{"formula": "In3AsS3", "sg": "Cm", "xc": "r²SCAN+D4", "cell volume per atom [Å³ per atom]": 27.6}
{"formula": "LaZn2HgSi", "sg": "I4mm", "xc": "PBEsol", "cell volume per atom [Å³ per atom]": 19.7}
{"formula": "La₂NiCu", "sg": "Amm2", "xc": "HSE06", "cell volume per atom [Å³ per atom]": 24.6}
{"formula": "ZnGa", "sg": "R3̄m", "xc": "vdW-DF3-opt2", "cell volume per atom [Å³ per atom]": 16.4}
{"formula": "Al₄BiSb₃", "sg": "I4mm", "xc": "r²SCAN+D3(BJ)", "cell volume per atom [Å³ per atom]": 28.0}
{"formula": "In₃GaP₃Sb", "sg": "R3m", "xc": "PET-OMat-S (machine-learned potential)", "cell volume per atom [Å³ per atom]": 27.3}
{"formula": "K₂OsO₂BrCl₃", "sg": "Fmm2", "xc": "HSE06", "cell volume per atom [Å³ per atom]": 26.0}
{"formula": "wurtzite zinc monoselenide", "xc": "PBEsol", "cell volume per atom [Å³ per atom]": 22.3, "measured": "volume = 22.39 Å³/atom (diffraction)"}
{"formula": "barium iron tantalate", "sg": "Fm3̄m", "xc": "r2SCAN", "remark": "not the ground state", "cell volume per atom [Å³ per atom]": 13.4}
{"formula": "AlBAsSb", "sg": "R3m", "case": "at 8 GPa", "xc": "PBEsol", "cell volume per atom [Å³ per atom]": 17.4}
{"formula": "NbIrTiAl", "sg": "F-43m", "xc": "HSE06", "remark": "not the ground state", "cell volume per atom [Å³ per atom]": 15.6}
{"formula": "Ag₂ZnPbTe₄", "sg": "I4̄2m", "case": "under 2 GPa pressure", "xc": "r²SCAN+SOC", "cell volume per atom [Å³ per atom]": 31.6}
{"formula": "CaRhCl₆", "sg": "R3̄m", "xc": "MS0", "cell volume per atom [Å³ per atom]": 31.3}
{"formula": "In4N2PSb", "sg": "P3m1", "case": "-1% biaxial strain in the (0001) plane", "xc": "GAM", "cell volume per atom [Å³ per atom]": 23.3}
{"formula": "In₅N₄P", "sg": "R3m", "case": "under 10 GPa pressure", "xc": "r²SCAN+SOC", "cell volume per atom [Å³ per atom]": 16.1}
{"formula": "MnRu", "sg": "Pmma", "xc": "HSE06", "cell volume per atom [Å³ per atom]": 11.7}